With GW (G0W0@LDA), we obtain for BiTeCl (P63mc, #186) a theoretical smallest valence-to-conduction band gap at the same k-point of 1.768 eV. In the lab, it shows a band gap of 0.77 eV (an absorption edge that doping may raise slightly, at 5 K, by infrared transmission, on thin flakes).
With GGA-PBEsol, we obtain for NaCu3O2 (R-3m) (at 5 GPa) a theoretical smallest valence-to-conduction band gap at the same k-point of 1.356 eV.
With GLLB-SC, we obtain for nitratine (NaNO3) (+1.2% equibiaxial strain in (0001)) a theoretical smallest valence-to-conduction band gap at the same k-point of 5.830 eV.
With DFT-LDA, we obtain for Cu3AgI4 (P-43m) a theoretical smallest valence-to-conduction band gap at the same k-point of 1.415 eV.
Calculations on AgNaO (P-42m, #111) with DFT-LDA yield a theoretical smallest valence-to-conduction band gap at the same k-point of 0.625 eV.
With HSE06@PBE, we obtain for a nanosheet of Sb2Se3 a theoretical smallest valence-to-conduction band gap at the same k-point of 1.350 eV.
Calculations on BVO4 (I-4) (at 2 GPa) with GW (G0W0@PBEsol) yield a theoretical smallest valence-to-conduction band gap at the same k-point of 5.373 eV.
Calculations on sinoite (Si2N2O) (-1.2% equibiaxial strain in (001)) with HSE06@PBE yield a theoretical smallest valence-to-conduction band gap at the same k-point of 6.700 eV.
With mBJ, we obtain for SnSi2O6 (C2) (+2.4% biaxial strain in the (010) plane, other dimensions held) a theoretical smallest valence-to-conduction band gap at the same k-point of 5.357 eV.
With GGA-PBEsol, we obtain for tetragonal WO3 (P4/nmm, #129) (-1.5% equibiaxial strain in (110)) a theoretical smallest valence-to-conduction band gap at the same k-point of 0.432 eV. In experiments on unstrained WO3 (P21/c), the smallest direct gap is 3.5 eV (direct optical gap, photoelectrochemical).
With GGA-PBE, we obtain for YGaAl2N4 (Pm) (on the lattice of InGaAl2N4) a theoretical smallest valence-to-conduction band gap at the same k-point of 3.101 eV.
With HSE06@PBE, we obtain for GaB3N3As (Pmm2) a theoretical smallest valence-to-conduction band gap at the same k-point of 1.595 eV.
Calculations on AlInAsSb (R3m, #160) (uniaxial [0001] strain of -1%) with GGA-PBE (remark: doubtful: the gap is so narrow that the bands may be crossed or inverted) yield a theoretical smallest valence-to-conduction band gap at the same k-point of 0.044 eV.
With GW (G0W0@PBE), we obtain for K3ClI2 (P-3m1) a theoretical smallest valence-to-conduction band gap at the same k-point of 6.029 eV.
Calculations on AgLaTiO4 (I4mm) with GW (G0W0@PBEsol) yield a theoretical smallest valence-to-conduction band gap at the same k-point of 3.698 eV.
With HSE06@PBE, we obtain for SnZrHfSe6 (P3m1, #156) a theoretical smallest valence-to-conduction band gap at the same k-point of 1.841 eV.
With HSE06@PBE, we obtain for PbAg2AsI (P3m1, #156) a theoretical smallest valence-to-conduction band gap at the same k-point of 1.232 eV.
Calculations on MgLaInO4 (I4mm) with HSE06@PBE yield a theoretical smallest valence-to-conduction band gap at the same k-point of 3.139 eV.
Calculations on AlIn2P2As (Imm2, #44) (same cell size and shape as In2GaP2As) with GGA-PBEsol yield a theoretical smallest valence-to-conduction band gap at the same k-point of 0.988 eV.
With GGA-PBEsol, we obtain for anhydrite (CaSO4) (Cmcm) (-2.4% biaxial strain in the (001) plane, other dimensions held) a theoretical smallest valence-to-conduction band gap at the same k-point of 6.854 eV.
With GGA-PBEsol, we obtain for ScTlS2 (P63/mmc, #194) (-1% equibiaxial strain in (0001)) a theoretical smallest valence-to-conduction band gap at the same k-point of 1.600 eV.
With r2SCAN+rVV10, we obtain for B1 NaBr a theoretical smallest valence-to-conduction band gap at the same k-point of 5.065 eV. Measurements on it find a band gap of 7.1 eV.
Calculations on WTiO5 (Pmn21, #31) with r²SCAN yield a theoretical smallest valence-to-conduction band gap at the same k-point of 2.144 eV.
Calculations on AlInScN3 (P3m1, #156) with r²SCAN yield a theoretical smallest valence-to-conduction band gap at the same k-point of 2.698 eV.
With GGA-PBEsol, we obtain for Ge2ZrSiO6 (Pmm2, #25) a theoretical smallest valence-to-conduction band gap at the same k-point of 2.251 eV.
With GGA-PBEsol, we obtain for alpha-GeTe (-0.8% equibiaxial strain in (0001)) a theoretical smallest valence-to-conduction band gap at the same k-point of 0.509 eV.
Calculations on BiLiO3 (R3c, #161) (same cell size and shape as LiNbO3) with HSE06@PBE yield a theoretical smallest valence-to-conduction band gap at the same k-point of 2.284 eV. Measurements on unstrained BiLiO3 (Pccn) find an optical gap of 1.8 eV (diffuse reflectance).
With rev-vdW-DF2, we obtain for zincblende BP a theoretical smallest valence-to-conduction band gap at the same k-point of 3.483 eV. Measurements on BP (F-43m) find a smallest direct gap of 4.25 eV (film, photo- and electroreflectance).
Calculations on a nanosheet of SnS2 (strained +3% along both in-plane axes) with r²SCAN yield a theoretical smallest valence-to-conduction band gap at the same k-point of 2.174 eV.
With HSE06@PBE, we obtain for perovskite-type NbRbO3 (Amm2, #38) a theoretical smallest valence-to-conduction band gap at the same k-point of 4.819 eV.
Calculations on HfAl2SrO6 (R32, #155) (3 GPa) with HSE06@PBE yield a theoretical smallest valence-to-conduction band gap at the same k-point of 5.692 eV.
Calculations on ordered Mo0.5W0.5S2 (P-6m2, #187) with r²SCAN yield a theoretical smallest valence-to-conduction band gap at the same k-point of 1.622 eV. Experiment gives Mo0.5W0.5S2 (alloy, P63/mmc) a smallest direct gap of 1.92 eV (80 K, reflectance).